Simulation summary

According to PBEsol, CdMg4S4Se [I-4m2] (-4.5% biaxial strain in the (110) plane) (remark: without LO-TO splitting) has a highest zone-center phonon of 389 cm-1.

At the r2SCAN level, trigonal Pt2Ga2Al [P-3m1] shows a volume of 16.2 Å³/atom.

According to SevenNet-l3i5 (machine-learned potential), Sr2AlNbO6 [Fm-3m] has a volume of 12.2 Å³/atom.

At the HSE06 level, MgO [P3m1] shows a calculated band gap of 5.22 eV. Measurements on MgO (magnesia, Fm-3m) find a band gap of 7.8 eV.

According to SCAN, hexagonal PtPd3 [P-6m2] has a density of states within about 0.2 eV of the Fermi level of 1.855 states/eV per atom, a mean Fermi velocity of 2.763 10⁵ m/s and an energy relative to the Pm-3m structure of 31.05 meV/atom.

According to HSE06+D3(BJ), triclinic H3BOF4 [P-1] has a volume of 9.7 Å³/atom. In experiments on H3BOF4 (P-1), the volume is 9.84 Å³/atom (diffraction).

At the PET-OMAD-S (machine-learned potential) level, NiAs-type SnCu [P63/mmc] (-2.4% biaxial strain in the (10-10) plane) shows an energy relative to the unstrained cell of 8.544 meV/atom and a mean in-plane stress, positive in tension of -3.248 GPa.

According to WC, half-Heusler NbIrGe (remark: doubtful) has a hole mass (harmonic mean over directions) of 0.668 m_e.

At the PBEsol level, tetragonal PtAu2Al [I-4m2] (remark: doubtful: the cell is unstable against strain in DFT) shows an elastic constant C11 of 158.6 GPa, an elastic constant C12 of 258.3 GPa, an elastic constant C13 of 163.1 GPa, an elastic constant C33 of 242.1 GPa and an elastic constant C44 of 35.80 GPa.

At the WC level, LuCu4Au [F-43m] shows a density of states within about 0.2 eV of the Fermi level of 0.551 states/eV per atom.

At the HISS+SOC level, SrZn3O4 [Pm-3m] shows a calculated band gap of 2.58 eV.

According to r²SCAN+rVV10, monoclinic ZrMoSe4 [C2/m] has a magnetic moment of 0.33 μB/atom.

According to vdW-DF-cx, SnH3Cl [Cmc21] (at 4 GPa) has a lowest optical phonon at the zone centre (negative if imaginary) of 27.00 cm⁻¹.

According to r2SCAN, Mo6GeSi [Pm-3] has a volume of 14.8 Å³/atom.

According to r²SCAN+SOC, tetragonal LaGa6Si [P4/mmm] has a formation energy of -0.27 eV/atom.

At the PBEsol level, tetragonal MgGa2PbN4 [I-42m] shows an electron effective mass of 0.09 m_e.